DFT results

Q: What does DFT-PBEsol give for F2PbS2Zr (space group P4mm)?
A: The calculated band gap is 1.57 eV.

Q: What does DFT-r2SCAN give for AlInO3 (space group R32) (remark: doubtful: it includes the strain energy of another functional's geometry)?
A: The formation energy is -2.51 eV per atom.

Task: estimate the rev-vdW-DF2 result for MgO4Pb3 (space group P4mm).
Answer: formation energy -1.53 eV per atom

Q: What does DFT-PBE give for GaLiS2 (space group R3m)?
A: The elastic Debye temperature is 273.2 K.

Task: estimate the revPBE result for 2H-GeSi.
Answer: calculated band gap 0.40 eV
In experiments on Si0.5Ge0.5 (alloy, amorphous), the optical gap is 1.43 eV (film, hydrogenated a-Si,Ge:H, about 50 at.% Ge, magnetron sputtered, Tauc plot).

Q: What does DFT-PBEsol give for CN3Ti8 (space group P2/m) (+3% uniaxial strain parallel to [010])?
A: The density of states within about 0.4 eV of the Fermi level is 0.567 states/eV per atom, the energy relative to the unstrained cell is 12.41 meV/atom and the uniaxial stress, positive in tension is 10.66 GPa.

Task: estimate the DFT-PBE result for Li2NbO6Ta (space group R-3).
Answer: lowest optical phonon at the zone centre (negative if imaginary) -113.8 cm⁻¹

Q: What does HSE06@PBE give for Na3PS4 (space group P-421c) (P = 3 GPa)?
A: The calculated smallest direct gap is 3.078 eV.
As measured, Na3PS4 (P-421c) at ambient pressure has a band gap of 4.05 eV (powder, UV-vis diffuse reflectance).